First-principles data

According to rev-vdW-DF2, orthorhombic AlB₃N₄ (#44) has a theoretical smallest direct gap of 2.772 eV.
At the SevenNet-0 (machine-learned potential) level, tetragonal Mg₂S₅Sn₂Sr (#139) (remark: without LO-TO splitting) shows a highest zone-center phonon frequency of 337 cm-1.
At the LDA level, tetragonal BiIn₂Sb (#99) shows a formation energy of 0.00 eV/atom.
At the PBE+U level, rhombohedral MnNa₃Ni₃O₈ (#166) shows a lattice constant a of 5.915 Å and a lattice constant c of 16.37 Å.
According to HSE06@PBE, rhombohedral ordered Hg₀.₅Zn₀.₅S (#160) has a theoretical smallest direct gap of 1.276 eV.
Experiment gives unstrained FePt3 (disordered fcc, Fm-3m) a saturation moment per atom of 1 μB (disordered by cold working, low temperature). According to LDA (VWN), cubic FePt₃ (#221) (lattice parameters set to Ni₃Fe values) has a net magnetic moment of 0.68 μB/atom.
At the PBE level, SnSi3Ge4 (Amm2) (+2.4% shear strain between [100] and [001]) shows a mean distance to the nearest neighbour of 2.447 Å, a shortest distance from Ge to its first shell of neighbours of 2.401 Å and a longest distance from Ge to its first shell of neighbours of 2.612 Å.
Experiment gives unstrained BiFeO3 (rhombohedrally distorted perovskite, R3c) an ordered moment of 4.11 μB (single crystal, for Fe). At the PBE level, BiFeO3 (R3c) (+0.5% biaxial strain in the (0001) plane) (remark: not the ground state) shows a density of states within about 0.2 eV of the Fermi level of 0.543 states/eV per atom, a spin polarisation near the Fermi level of -54.36 % and a largest spin moment on one atom of 3.459 μB.
According to SevenNet-0 (machine-learned potential), AuGaSn2O6 (R3) has a formation energy of -1.23 eV/atom.
According to PBEsol, monoclinic GeO₆Si₂ (#5) (+1% uniaxial deformation along [001]) (remark: doubtful) has a hole mass (harmonic mean over directions) of 3.588 m_e.
According to revPBE, trigonal ordered Mg₀.₅Zn₀.₅Te (#156) (biaxially strained by +3% in the (11-20) plane) has a volume of 34.0 Å³/atom.
Experimentally, CaSO4 (orthorhombic, Cmcm) at ambient pressure has a density of 2.96 g/cm³ (298 K). At the PBEsol level, cubic calcium sulfate (#216) (at p = 1 GPa) shows a lattice constant a of 8.409 Å, a density of 1.521 g/cm³, a mean distance to the nearest neighbour of 1.592 Å, a shortest distance from Ca to its first shell of neighbours of 2.163 Å, a longest distance from Ca to its first shell of neighbours of 2.163 Å and a change in volume of -1.968 %.
At the GLLB-SC level, AgGaSeTe (Cc) (-2.4% biaxial strain in the (001) plane) shows a hole mass (harmonic mean over directions) of 0.167 m_e.
According to MACE-MPA-0 (machine-learned potential), rhombohedral GeMg₂NbO₆ (#146) has a volume of 10.8 Å³/atom.
According to MACE-MPA-0+D3(BJ) (machine-learned potential), monoclinic As₂GaIn₇P₆ (#6) has a formation energy of -0.20 eV/atom.
At the PBE level, tetragonal Al₂Ga₄P₃Sb₃ (#115) (-1.2% uniaxial deformation along [110]) shows a mean transverse strain of 0.373 %.
At the MS2 level, monoclinic Al₂AsGaInP₂Sb (#6) (sheared by +1.5% between the [001] and [010] axes) shows a mean electron effective mass of 0.18 m_e.
At the MACE-MPA-0 (machine-learned potential) level, rhombohedral CdMgO₆Sn₂ (#146) shows a shear modulus (Hill average) of 56.49 GPa, a Young's modulus (Hill average) of 148.6 GPa, an elastic constant C11 of 258.4 GPa, an elastic constant C12 of 120.7 GPa, an elastic constant C13 of 75.39 GPa and an elastic constant C33 of 181.8 GPa.
According to PBE, tetragonal lithium thiophosphate (#121) (+1.5% biaxial strain in (110), no Poisson relaxation) has a mean distance to the nearest neighbour of 2.226 Å, a shortest distance from Li to its first shell of neighbours of 2.441 Å and a longest distance from Li to its first shell of neighbours of 2.602 Å.
According to LAK, tetragonal Ni₂OSe (#123) (at p = 7.5 GPa) has a density of states within about 0.2 eV of the Fermi level of 0.261 states/eV per atom, a mean Fermi velocity of 5.432 10⁵ m/s, a spin polarisation near the Fermi level of -31.36 % and a largest spin moment on one atom of 1.581 μB.
According to PBEsol, trigonal magnesium bismuthide has a volume of 27.6 Å³/atom.
According to PBEsol, orthorhombic Ge₃O₈Ti (#65) has a static dielectric constant of 24.5.
According to PBEsol, monoclinic ordered Cd₀.₇₅Zn₀.₂₅Se (#8) (+2% biaxial strain in (010), no Poisson relaxation) (remark: doubtful) has an energy relative to the unstrained cell of 7.100 meV/atom.
At the PBEsol level, monoclinic GeSbScTe₄ (#3) shows a formation energy of -0.39 eV/atom.